Within SevenNet-l3i5 (machine-learned potential), MgCdZnO3 (space group Cm, no. 8) (Cm configuration, 50% heteroatomic pairs) is found to have a volume of 13.8 Å³/atom. AuCNS (space group P63mc) was studied in LDA, where its volume equals 20.0 Å³/atom. Within GGA-PBE, Sr2BiNbO6 (space group P4/mmm, no. 123) is found to have a volume of 15.6 Å³/atom. Within GGA-PBEsol, AgNi2Sn (space group Fm-3m, no. 225) is found to have a volume of 14.1 Å³/atom. Co2Ni2Al3 (space group R-3m, no. 166) ((0001)-plane biaxial strain: -1.2%) was studied in PET-OMat-S (machine-learned potential), where its volume equals 12.2 Å³/atom. carborundum (space group P3m1, no. 156) (under uniaxial strain of +2% in the [0001] direction) was studied in PET-OMat-S (machine-learned potential), where its volume equals 10.7 Å³/atom. In experiments on unstrained SiC (R3m), the volume is 10.33 Å³/atom (diffraction). thallium gallium selenide (space group I222, no. 23) (under uniaxial strain of +1% in the [010] direction) was studied in PET-OMat-S (machine-learned potential), where its volume equals 27.7 Å³/atom. Measurements on unstrained TlGaSe2 (I4/mcm) find a volume of 26.01 Å³/atom (diffraction). In3As2Sb (space group Imm2, no. 44) was studied in r²SCAN, where its volume equals 30.6 Å³/atom.